Simulation summary

compound, symmetry, system, method, remark, result, measured
Al3 Co3 Ti2, "P4mm, tetragonal", -, EAM (force field), -, elastic constant C44 61.36 GPa; isotropic Poisson ratio (VRH) 0.317; polycrystalline longitudinal elastic wave velocity vl 5.643 km s⁻¹; transverse elastic wave velocity in the polycrystal 2.924 km s⁻¹; Debye temperature ΘD from the average sound velocity 397.6 K, -
ordered Ba0.5Sr0.5Bi2O6, "C2/m, monoclinic", "biaxial ε∥ = +1.6%, (001) plane", PBEsol, -, elastic strain energy 2.130 meV per atom; mean in-plane stress (negative in compression) 1.423 GPa, -
Sn2Ti2S3Te5, P3m1, -, PET-OMAD-S (machine-learned potential), doubtful: it includes the strain energy of another functional's geometry, ΔEf -0.39 eV/atom, -
Mn1 Pd4 Ti3, "P4/mmm, tetragonal", "biaxial ε∥ = -1.6%, (001) plane", PET-OMat-S (machine-learned potential), -, elastic strain energy 2.851 meV per atom; mean in-plane stress (negative in compression) -1.796 GPa, -
Ru4PtNi, Pm, Amm2 order, r2SCAN, -, length of lattice vector a 2.702 Å; b 4.269 Å; unit-cell edge length c 7.078 Å; density 13.63 g/cm³; nearest-neighbor distance averaged over all atoms 2.598 Å, -
BaFeGeO6, P312, -, SevenNet-l3i5 (machine-learned potential), -, shear modulus (VRH average) 28.25 GPa; polycrystalline Young's modulus (Hill) 76.19 GPa; elastic constant C11 143.0 GPa; elastic constant C12 80.75 GPa; elastic constant C13 59.00 GPa; elastic constant C33 96.92 GPa, -
Mg4SnS2Se3, R-3m, -, PET-OMat-S (machine-learned potential), -, elastic constant C44 39.17 GPa; isotropic Poisson ratio (VRH) 0.257; polycrystalline longitudinal elastic wave velocity vl 5.184 km s⁻¹; transverse elastic wave velocity in the polycrystal 2.967 km s⁻¹; Debye temperature ΘD from the average sound velocity 355.4 K, -
ordered W0.6Mo0.4, "Fmmm, orthorhombic", "ε = +1.5% along [001], all other strain components zero", r2SCAN, -, theoretical E_gap 0.00 eV, -
Al2 Ba1 O6 Ti1, "P4/mmm, tetragonal", -, PBEsol, -, theoretical minimum direct energy gap 0.913 eV, -
ordered Ba1.5Sr0.5SnO4, "Amm2, orthorhombic", -, PBEsol, -, effective mass of electrons 0.37 m_0, -
Au5 Co1 In2, "Pmm2, orthorhombic", -, MACE-MPA-0 (machine-learned potential), without LO-TO splitting, highest optical phonon frequency at Γ 140 cm-1, -
Nb6 Ta1 Zr1, "Amm2, orthorhombic", "+3.6% shear, axes [001] and [010]", AM05, -, DOS within ~0.2 eV of EF 1.519 states/eV per atom, -
Co2 Ni3 Pd4, "C2/m, monoclinic", -, BEEF-vdW, -, magnetization M 0.76 μB/atom, -
Co4NiCu5, Cm, -, PET-OMat-S (machine-learned potential), without LO-TO splitting, highest optical phonon frequency at Γ 279 cm-1, -
C6H16ClIN2Zn, "C2/c, monoclinic", -, r2SCAN+D4, -, mean atomic volume 10.7 A^3/atom, "volume 10.90 Å³/atom (100 K, diffraction)"
F6 Sr1 W1, "Fm-3m, cubic", starting from the I4/m structure, r2SCAN, "doubtful: the average over energy may be far from the value at the Fermi level itself, and can even change the other way", DOS within ~0.2 eV of EF 1.951 states/eV per atom, -
Al1 Li1 O4 Zn2, "I-42m, tetragonal", -, r2SCAN, -, ΔEf -2.32 eV/atom, -
H6 Ni1 Sr1, "R-3m, rhombohedral", -, WC, -, effective mass of electrons 0.40 m_0, -
SnPb5S3Te3, Cm, -, PBEsol, -, d_avg (Pb site to first-shell neighbours) 3.057 Å, -
Ba2 Sc1 Se4, "I4/mmm, tetragonal", -, r2SCAN, "doubtful: the average over energy may be far from the value at the Fermi level itself, and can even change the other way", DOS within ~0.2 eV of EF 1.032 states/eV per atom, -
Cd1 Mg1 Se6 Zn4, "P3m1, trigonal", under uniaxial strain of -2.25% in the [1-100] direction, HSE06, -, length of lattice vector a 4.045 Å; unit-cell edge length c 20.31 Å; density 4.955 g/cm³; nearest-neighbor distance averaged over all atoms 2.482 Å; shortest bond length from Mg to its first coordination sphere 2.527 Å; maximum first-shell bond length around magnesium 2.576 Å, -
Ga4B3As7, R3, -, r2SCAN, -, density 5.373 g/cm³; nearest-neighbor distance averaged over all atoms 2.191 Å; length of lattice vector a 9.885 Å; unit-cell edge length c 9.158 Å; average distance from the B site to its 4 nearest neighbors 2.136 Å, -
Sb1 Se4 Te1, "C2/c, monoclinic", -, OFR2, doubtful: it includes the strain energy of another functional's geometry, ΔEf -0.09 eV/atom, -
Mg2AgF5, Cmcm, +2% biaxial strain in the (001) plane, HISS+SOC, -, mean atomic volume 12.9 A^3/atom, -
Cl2 Mg1, -, "two-dimensional structure, ε_biax = +0.5% in plane", TASK, doubtful: the result may have an error that comes from the set-up or the analysis, effective mass of electrons 0.70 m_0, -
alpha-Sr2VO4, -, -, LDA, -, magnetization M 0.12 μB/atom, -
C10H10F6ClN2P, C2/m, +1.5% shear strain between [100] and [010], r2SCAN+D3(BJ), doubtful: the differences between the cells may be largely numerical noise or rounding, theoretical E_gap 4.59 eV, -
Co2 Nb3 Ni1 Si3, "P3m1, trigonal", "ε = +2% along [0001], all other strain components zero", SevenNet-l3i5 (machine-learned potential), -, elastic strain energy 3.135 meV per atom; uniaxial normal stress (compression negative) 3.266 GPa, -
Co6 Mo1 Nb1, "P-6m2, hexagonal", -, PBEsol, -, mean atomic volume 11.3 A^3/atom, -
C9H6FNO3S, P-1, -, LDA, -, ΔEf -0.32 eV/atom, -
PdAuAg2In6, P2, -, r2SCAN, "doubtful: the k-mesh, or the interpolation on it, may be too coarse", DOS within ~0.2 eV of EF 0.340 states/eV per atom, -
Ti6CuRhPt4, Cmmm, -, PET-OMAD-S (machine-learned potential), -, mean atomic volume 14.7 A^3/atom, -